Computed values

- ZrHg₃Se₂Cl₆ (space group P2₁/c): r2SCAN+rVV10 volume 26.9 Å³ per atom [measured: volume = 27.17 Å³/atom (diffraction)]
- ZnLi₄N₂ (space group Immm): optB86b-vdW volume 13.1 Å³ per atom
- InAlP2 (space group Pmc21): r2SCAN volume 23.0 Å³ per atom
- Bi₂Sc₃KTe₂ (space group R3̄m): PBEsol volume 28.7 Å³ per atom
- Be₄AgLi (space group F4̄3m): r2SCAN+rVV10 volume 10.0 Å³ per atom
- Tl8B2Se6BrCl (space group P3m1): r2SCAN volume 31.8 Å³ per atom
- Al₂Mg₃Li₃Si (space group P6̄2m): r2SCAN volume 18.0 Å³ per atom
- ThSbTe (space group P4/nmm): vdW-DF-cx volume 29.2 Å³ per atom
- Sr6Pb2SnSe9 (space group Cm): r2SCAN+rVV10 volume 29.8 Å³ per atom
- GaPtTi (space group P6₃/mmc): r2SCAN+rVV10 volume 15.1 Å³ per atom
- HgCa₂ (space group Pnma): r2SCAN volume 31.2 Å³ per atom
- AuKGeH (space group P3m1): PBE volume 22.3 Å³ per atom
- NaAs (space group P2₁2₁2₁): r2SCAN volume 24.1 Å³ per atom
- K₅NO₆H₄ (space group P1): HSE06+D3 volume 14.7 Å³ per atom
- Au₂NaK₃As₂ (space group C2/m): r2SCAN+rVV10 volume 28.2 Å³ per atom
- InS (space group Pnnm): PBE volume 26.1 Å³ per atom [measured: volume = 23.29 Å³/atom (diffraction)]